First-principles data

Er₂V₂O₇ (space group Fd3̄m) by r²SCAN => shear modulus μ 101 GPa, modulus of elasticity in tension 262 GPa
CuSn2Sb3 (space group Cc), (010) surface by r2SCAN+rVV10 => E_surf 0.68 J m-2
Hf₂CAs (space group P6₃/mmc) by r²SCAN => volumetric mass density 11.66 g/cm^3, energy above the convex hull of competing phases 20 meV/atom, cohesive energy of the solid 6.95 eV/atom, D(E_F) 0.45 per eV per atom
ScHfRh2 (space group Fm-3m) by r²SCAN => V/N 16.9 Å³/atom
MnCo3Si4 (space group R3) by r²SCAN => K_0 229 GPa
Rb₂Bi₄Se₇ (space group P2₁/m) by r2SCAN+rVV10 => ΔE_f -0.74 eV/atom
urea (CH4ON2) (space group P-421m) by r2SCAN+rVV10 => magnetic moment per atom 0.00 μB/atom
HgCdO₂ (space group C2/m) by r2SCANh => V/N 16.0 Å³/atom [experimental value: volume = 15.04 Å³/atom (diffraction)]